Compound, Space group, observed, Theory, Average volume per atom [Å³/atom]
Mg2HgSe2Te, "Cmc2_1, #36", -, DFT-PBEsol, 29.0
Na2SiN2, C2/m, -, DFT (LDA), 14.5
MoRh2Co, "Amm2, #38", -, DFT-PBEsol, 13.0
LaLuCu2O6, "R32, #155", -, LDA+U, 10.5
Y8Al, "I4/mmm, #139", -, PET-OMat-S (machine-learned potential), 30.2
Fe4CoPt3, "I4/mmm, #139", -, PET-OMat-S (machine-learned potential), 13.4
TaVN, Cm, -, MACE-MPA-0 (machine-learned potential), 12.2
SrScSn, "P4/nmm, #129", -, DFT-PBEsol, 30.5
BaCaMg2Bi4, Imma, -, SevenNet-0 (machine-learned potential), 33.4
Ta2Al, "I4_1/amd, #141", -, DFT-PBEsol, 16.8
Ta4Cr3, P6/mmm, -, DFT-HSE06, 15.2
Ba2In5Al2Ga, "P-4m2, #115", -, PET-OMAD-S (machine-learned potential), 26.6
ZrTi2Ni4Si4, Immm, -, PET-OMat-S (machine-learned potential), 13.4
Sr4TeSeH4, "P2/m, #10", -, PET-OMat-S (machine-learned potential), 21.8
silicon disulfide, "P2_1/c, #14", SiS2 (I-42d): volume = 21.34 Å³/atom (diffraction), rVV10, 23.1
Ti2CuNiAl10, "Pm, #6", -, SevenNet-0 (machine-learned potential), 15.7
H6InGaN2F6, "Cm, #8", -, SevenNet-l3i5 (machine-learned potential), 10.6
Au8Ga2Sb, "C2/m, #12", -, DFT-PBEsol, 17.7
Ce4Cu3PtIn2, Amm2, -, PET-OMat-S (machine-learned potential), 22.8
Rb3Cd2Cl7, "I4/mmm, #139", -, r2SCAN+D4, 29.8
Pt4Se6TeS, Cm, -, r2SCAN+D3(BJ), 21.1
TiW, "Cmme, #67", -, PET-OMAD-S (machine-learned potential), 16.0
CsRb2Au3SbAs, R3m, -, DFT-PBEsol, 31.5
Nb4Ir5, "I4/mmm, #139", -, DFT-PBEsol, 15.6
TiNb2Co8Al, "Fmm2, #42", -, SevenNet-0 (machine-learned potential), 12.3
Ti2Ir5Rh, "I4/mmm, #139", -, DFT-PBEsol, 14.0
Hg3SeTe2, "Cm, #8", -, DFT-HSE06, 33.4
Zr4S3OH4Br4, "R3m, #160", -, r2SCAN+D3(BJ), 17.6
PbCl2-type europium(II) chloride, -, -, DFT-PBEsol, 23.8
WMo4Se10, "Cm, #8", -, r2SCAN+D3(BJ), 20.5
Al4PAsSb2, "Amm2, #38", -, WC, 25.5
NaAlPH, "Cmc2_1, #36", -, DFT-r2SCAN, 17.2